Computed values

At the OFR2 level, monoclinic S$_{2}$Ti (C2/m, #12) shows a DOS near E$_{F}$ (about ±0.4 eV) of 0.194 states/eV per atom.
According to DFT-PBEsol, monoclinic AlAu$_{7}$ (P2/m, #10) has a DOS near E$_{F}$ (about ±0.2 eV) of 0.341 states/eV per atom.
According to DFT-r2SCAN, orthorhombic Ag$_{2}$Ca$_{3}$Ir$_{2}$N$_{2}$Sr (Fmmm, #69) has an average volume per atom of 20.0 Å^3/atom.
According to DFT-HSE06, Ti2TaMoRh2 (P4mm) has a DOS near E$_{F}$ (about ±0.2 eV) of 0.621 states/eV per atom.
According to PET-OMat-S (machine-learned potential), orthorhombic Pb$_{4}$SSe$_{3}$ (Cmmm, #65) (remark: without LO-TO splitting) has a top zone-centre optical mode of 169 cm-1.
According to PBEsol+DMFT, hexagonal NiSb$_{2}$W (P6$_{3}$/mmc, #194) has a calculated bandgap of 0.00 eV.
According to DFT-r2SCAN, Nb3CrC3 (R3m) (+0.75% biaxial strain in the (0001) plane) has a DOS near E$_{F}$ (about ±0.2 eV) of 0.295 states/eV per atom, a strain energy of 2.321 meV per atom and an average in-plane stress (σ$_{xx}$ + σ$_{yy}$)/2 (tensile > 0) of 4.304 GPa.
At the DFT-PBEsol level, tetragonal AgAl$_{3}$Pr (I4mm, #107) ((100) in-plane biaxial strain of -0.75%) shows a DOS near E$_{F}$ (about ±0.2 eV) of 1.782 states/eV per atom, a spin polarisation of the electronic states near the Fermi level of 82.11 %, a largest on-site spin moment of 2.083 μB, a strain energy of 1.064 meV per atom and an average in-plane stress (σ$_{xx}$ + σ$_{yy}$)/2 (tensile > 0) of -1.104 GPa.
According to DFT-r2SCAN, tetragonal AsPd$_{5}$Sc (P4/mmm, #123) has a formation energy per atom of -0.75 eV atom⁻¹.
According to r²SCAN+D3(BJ), Ge2H6O2Se (Cmcm) (on the lattice of Ge2H6O2S) (remark: doubtful) has a directional harmonic mean hole mass ⟨1/m$_{h}$*⟩⁻¹ of 1.208 m₀.
At the rVV10 level, C22H14N2O2S (C2/c) (+0.8% biaxial strain in the (100) plane) (remark: doubtful) shows an electron effective mass of 4.12 m₀.
According to DFT-r2SCAN, MnP-type NiSi (Pnma) (+5.4% shear strain between [001] and [100]) has an average nearest-neighbour interatomic distance of 2.259 Å, a minimum first-shell distance around Ni of 2.221 Å and a maximum first-shell bond length around nickel of 2.705 Å.
At the DFT-HSE06 level, Nb2Co2GaBi (I-42d) shows an incompressibility of 172 GPa.
According to DFT-PBEsol, rhombohedral BiTiZr$_{6}$ (R-3, #148) has a DOS near E$_{F}$ (about ±0.4 eV) of 1.503 states/eV per atom.
According to DFT-r2SCAN, monoclinic CdHgS$_{3}$SeZn$_{2}$ (Cm, #8) has an average volume per atom of 23.3 Å^3/atom.
According to DFT-r2SCAN, Mg2CdY3Cu3 (Amm2) (-2.25% biaxial strain in the (001) plane) has a maximum first-shell bond length around yttrium of 3.354 Å and a perpendicular strain ε$_{⊥}$ along the (001) normal of 2.340 %.
According to rVV10, monoclinic C$_{21}$H$_{12}$OSe$_{2}$ (P2/c, #13) has an incompressibility of 14 GPa.
At the rev-vdW-DF2 level, monoclinic MnN$_{2}$Se$_{2}$ (C2/m, #12) (parallel magnetic moments) shows a DOS near E$_{F}$ (about ±0.4 eV) of 0.267 states/eV per atom, a spin polarisation of the electronic states near the Fermi level of -38.68 % and a largest on-site spin moment of 2.734 μB.
At the rev-vdW-DF2 level, triclinic C$_{4}$H$_{20}$B$_{4}$I$_{2}$N$_{2}$O$_{6}$ (P-1, #2) (under 3 GPa pressure) (remark: doubtful) shows a directional harmonic mean hole mass ⟨1/m$_{h}$*⟩⁻¹ of 5.631 m₀.
According to PET-OMAD-S (machine-learned potential), rhombohedral AlInTe$_{2}$ (R-3m, #166) has a frequency of the lowest Γ-point optical mode (negative values denote imaginary frequencies) of 72.17 cm-1.
At the DFT (LDA) level, rhombohedral Co$_{3}$Ge$_{2}$S$_{2}$ (R-3m, #166) (+2.25% [0001]/[1-100] shear strain) shows a DOS near E$_{F}$ (about ±0.2 eV) of 0.614 states/eV per atom, a spin polarisation of the electronic states near the Fermi level of 14.03 %, a largest on-site spin moment of 0.159 μB, a strain energy of 1.679 meV per atom and a τ of 1.846 GPa.
Measurements on unstrained AgPt3 (Pm-3m) find a volume of 14.83 Å³/atom (diffraction). According to EAM (force field), L1₂-ordered AgPt$_{3}$ (uniaxially strained by -0.5% along [110]) has an average volume per atom of 15.0 Å^3/atom.
According to SevenNet-0+D3(BJ) (machine-learned potential), tetragonal F$_{4}$La$_{2}$Se$_{2}$Sr (I4/mmm, #139) has a G$_{VRH}$ of 31.18 GPa, a Hill-averaged Young's modulus of 80.57 GPa, an elastic tensor component C$_{11}$ of 113.7 GPa, an elastic tensor component C$_{12}$ of 40.67 GPa, an elastic tensor component C$_{13}$ of 45.59 GPa and an elastic tensor component C$_{33}$ of 91.22 GPa.
At the WC level, trigonal Ba$_{3}$MgS$_{9}$Ta$_{2}$ (P-3m1, #164) (remark: doubtful: the gap is so narrow that the bands may be inverted) shows a directional harmonic mean hole mass ⟨1/m$_{h}$*⟩⁻¹ of 0.545 m₀.
At the DFT-PBEsol level, triclinic AlInO$_{8}$Rh$_{2}$ (P-1, #2) shows an average volume per atom of 10.6 Å^3/atom.
Measurements on AgInSe2 (I-42d) find a highest zone-centre phonon of 219 cm⁻¹ (single crystal, polarised far-infrared reflectivity at room temperature). At the DFT-r2SCAN level, tetragonal AgInSe$_{2}$ (P-42$_{1}$m, #113) (remark: without LO-TO splitting) shows a top zone-centre optical mode of 184 cm-1.
At the DFT-PBEsol level, tetragonal Ag$_{2}$CuInS$_{4}$ (I-42m, #121) (remark: doubtful: the average over energy may be far from the value at the Fermi level itself, and can even change the other way) shows a DOS near E$_{F}$ (about ±0.2 eV) of 0.658 states/eV per atom.
At the GFN1-xTB (tight binding) level, orthorhombic Ag$_{2}$I$_{4}$Zn (Aem2, #39) shows an average volume per atom of 35.8 Å^3/atom.
According to MACE-MPA-0+D3(BJ) (machine-learned potential), trigonal Hf$_{3}$SSe$_{5}$ (P31m, #157) has a frequency of the lowest Γ-point optical mode (negative values denote imaginary frequencies) of 53.86 cm-1.
At the MACE-MPA-0 (machine-learned potential) level, NbCo2Si (Fm-3m) shows a formation energy per atom of -0.35 eV atom⁻¹.
At the MACE-MPA-0 (machine-learned potential) level, CaInF6 (Fm-3m) (+3% biaxial strain in the (001) plane) shows a strain energy of 4.855 meV per atom and an average in-plane stress (σ$_{xx}$ + σ$_{yy}$)/2 (tensile > 0) of 1.185 GPa.
According to PET-OMAD-S+D3(BJ) (machine-learned potential), monoclinic AuCuK$_{2}$Se$_{2}$ (C2/m, #12) (lattice parameters set to Rb$_{2}$AuCuSe$_{2}$ values) has a G$_{VRH}$ of 7.87 GPa, a Hill-averaged Young's modulus of 19.82 GPa, a ν$_{VRH}$ of 0.259, a longitudinal sound velocity v$_{l}$ (polycrystalline) of 2.322 km/s, a transverse acoustic velocity v$_{T}$ in polycrystalline form of 1.324 km/s and a Debye temperature (elastic) of 140.0 K.